DFT results

## rhombohedral ZnSnO₃ in R32, #155, neutral interstitial H, 40-atom cell
r2SCAN results
largest shift of a host atom: 0.290 Å

## orthorhombic Sr₂Bi₃ in Pnna, #52, (001)-oriented surface, 6.6 Å film
r2SCAN+rVV10 results
work function: 3.6 eV

## tetragonal V₃PdCu in I4mm, #107
MACE-MPA-0 (machine-learned potential) results
shear modulus (Hill average): 57.73 GPa
Young's modulus (Hill average): 155.8 GPa
elastic constant C11: 225.2 GPa
elastic constant C12: 154.2 GPa
elastic constant C13: 144.0 GPa
elastic constant C33: 214.5 GPa

## orthorhombic CuCN₂ in Cmcm, #63, 2D sheet, 1 layer
r2SCAN+D3(BJ) results
work function: 5.1 eV

## Sc4SnC2Sb in P-6m2, neutral Sc vacancy (site 1 of 2), 32-atom cell, from the pure elements
r2SCAN results
remark: doubtful
formation energy: 5.0 eV

## monoclinic CaGa₄O₇ in C2/c, #15, Pb-for-Ga substitution (site 2 of 2), 1 in 8
PBEsol+D3 results
remark: doubtful: it includes the strain energy of another functional's geometry
substitution energy: 3.6 eV

## trigonal Al₄AsSb₃ in P3m1, #156, (112̄0)-oriented surface, 6.4 Å film
r2SCAN results
electron affinity: 4.4 eV

## rhombohedral Ca₄Zn₂Al in R3̄m, #166, (0001)-oriented surface, 8.4 Å film
rMS-RPBEl results
work function: 2.4 eV

## orthorhombic VPd₅ in Cmmm, #65, (010)-oriented surface, 17.1 Å film
PBEsol results
work function: 4.8 eV

## tetragonal V₂MoGe₂ in P4/mbm, #127
PBEsol results
bulk modulus: 195 GPa

## RbCo₃O₆, film, in (010) orientation,, about 13 Å thick (on the ordered crystal's own axes), with Rh for the outermost Co
PBEsol results
magnetic moment: 0.2 μB per atom

## KCoCl₃, film, in (101̄0) orientation,, about 12 Å thick (on the ordered crystal's own axes), with Cs for the outermost K
PBEsol results
work function: 4.2 eV

## Zn3Ga3Al in R-3, neutral Zn-on-Ga antisite, 28-atom cell, from the pure elements
optPBE-vdW results
remark: doubtful: it includes the strain energy of another functional's geometry
formation energy: -0.1 eV

## trigonal Cr₂InCl₆ in P3̄1m, #162, (112̄0)-oriented surface, 12.4 Å film
r2SCAN+rVV10 results
ionization energy: 5.9 eV

## 6H-BaRuO3 in P63/mmc, Au substituting for Ru (site 2 of 2), 1 in 6
vdW-DF2 results
remark: doubtful: it includes the strain energy of another functional's geometry
substitution energy: 3.3 eV

## rhombohedral BaCN₂ in R3̄c, #167, Ca-for-Ba substitution, 1 in 12
LDA results
remark: doubtful: it includes the strain energy of another functional's geometry
substitution energy: -0.2 eV

## trigonal CoCuAl in P3m1, #156, neutral Co on the Al site, 27-atom cell, from the pure elements
r2SCAN results
formation energy: -0.1 eV

## tetragonal CdSnAs₂ in P4̄m2, #115, Se-for-As substitution, 1 in 16
r2SCAN results
lattice constant a: 4.307 Å
lattice constant c: 6.169 Å
mean distance from the doped site to its 4 nearest neighbours: 2.745 Å
change in volume per atom: 0.837 %

## hexagonal Au₃Ag₂In₃ in P6₃/mcm, #193, (101̄1)-oriented surface, 11.0 Å film
SOGGA results
density of states within about 0.2 eV of the Fermi level: 0.338 states/eV per atom

## orthorhombic LaCo₂AsN in Cmcm, #63
r2SCAN results
lattice constant a: 3.807 Å
lattice constant b: 11.11 Å
lattice constant c: 6.903 Å
density: 7.860 g/cm³
mean distance to the nearest neighbour: 2.136 Å
shortest distance between two atoms: 1.877 Å
measured: a = 3.76, b = 11.167, c = 7.019 Å (300 K, powder X-ray diffraction, on the paper's own axes)

## hexagonal Nb₆CuAs₂ in P6̄2m, #189
MACE-MPA-0 (machine-learned potential) results
remark: doubtful: the cell is unstable against strain in DFT
elastic constant C44: 66.47 GPa
Poisson's ratio (Hill average): 0.364
longitudinal speed of sound in a polycrystal: 5.329 km/s
transverse speed of sound in a polycrystal: 2.466 km/s
elastic Debye temperature: 324.8 K

## ScZr5N6 in C2/m, (010) surface, 9.6 Å film
r2SCAN+D3(BJ) results
density of states within about 0.2 eV of the Fermi level: 0.366 states/eV per atom

## CrB-type NiB
PBEsol results
density of states within about 0.4 eV of the Fermi level: 0.310 states/eV per atom

## orthorhombic Ba₂GaAsP in Pmmn, #59, neutral Ga on the As site, 30-atom cell
PBEsol results
density of states within about 0.4 eV of the Fermi level: 0.388 states/eV per atom